Calculated properties

r2SCAN gives monoclinic CaGa5Si3 (P21/m) a net moment of 0.0 μB per atom.

r²SCAN+rVV10 gives orthorhombic Fe4S3 (Cmcm) a volume of 17 Å³ per atom.

r2SCAN predicts that the (10-1) facet of monoclinic LiMn6O12 (P2/m) has an ionization potential of 6.1 eV.

r2SCAN predicts that monoclinic Sc8Ti10N21 (C2/m) has a density of 4.36 g/cm³, an energy above competing phases of 90 meV/atom, a cohesive energy of 6.43 eV/atom and a states at Fermi level of 0.15 per eV per atom.

r²SCAN+rVV10 gives hexagonal Mg2Ti(CN2)N2 (P63/mmc) a net moment of 0.0 μB per atom.

r²SCAN+rVV10 predicts that monoclinic Rb7Li5Cd3Mn2Fe2Se14 (C2) has a bulk modulus of 27 GPa.

r2SCAN gives HfPtSi (Pnma) a net moment of 0.0 μB per atom.

r²SCAN+U+rVV10 predicts that delafossite copper scandium oxide (R-3m) has a volume of 13 Å³ per atom. As measured, it has a volume of 12.75 Å³/atom (diffraction).

r2SCAN predicts that the (20-21) surface of NiAs-type MnSb (P63/mmc) has a work function of 4.4 eV.

r2SCAN predicts that rhombohedral MgZrS3 (R-3) has a calculated band gap of 1.9 eV.

r2SCAN predicts that orthorhombic TaSi2 (tantalum disilicide) (Fddd) (non-spin-polarized) has a calculated band gap of 0.0 eV. Experiment gives TaSi2 (P6222) a band gap of 0 eV (a metal, no gap).

r²SCAN+rVV10 gives triclinic K2SiC23N(PF6)F6 (P1) an energy above competing phases of 33 meV/atom.

r2SCAN gives orthorhombic TiMoSi2 (Pmc21) (non-spin-polarized) an energy of formation of -0.6 eV per atom.

r²SCAN+U+rVV10 predicts that Fe3SbO6 (P-3) has an energy of formation of -1.4 eV per atom.

r²SCAN+U predicts that FeO2 (Ima2) has a shear modulus of 7 GPa and a Young's modulus of 19 GPa.

r2SCAN gives trigonal Li2SiF6 (lithium fluorosilicate) (P321) an energy of formation of -3.4 eV per atom. In the lab, Li2SiF6 (P321) shows a formation enthalpy of -688.1 kcal/mol (298 K).

r2SCAN gives rhombohedral HfNbFe3Al (R3m) a volume of 14 Å³ per atom.

r²SCAN+rVV10 predicts that BiMoO3 (P21/c) (remark: the magnetic order is undecided) has a largest atomic moment of 0.24 μB, a magnetisation of 0.02 T, a size of the spin polarisation at Fermi level of 16 % and a lead of parallel spins over the best other order of 0.0 meV per magnetic atom.

r²SCAN+U gives orthorhombic Li2Mg2NiMnMo2O8 (C222) an energy of formation of -2.2 eV per atom.

r²SCAN+rVV10 gives hexagonal Si2Se3 (P6122) a density of 3.56 g/cm³, an energy above competing phases of 23 meV/atom and a cohesive energy of 3.98 eV/atom.

r²SCAN+rVV10 gives orthorhombic LiGaP4O12 (Pbcn) a shear modulus of 32 GPa and a Young's modulus of 77 GPa.

r²SCAN+rVV10 predicts that rhombohedral AlZrMoS5 (R-3m) has an energy of formation of -1.3 eV per atom.

HSE06 predicts that monoclinic MnAl4O8 (P21/c) has a Young's modulus in HSE06 of 404 GPa, a shear modulus in HSE06 of 164 GPa and a bulk modulus of 254 GPa.

HSE06 gives SrBiMn2ScO3 (I4mm) a calculated least direct gap of 1.93 eV.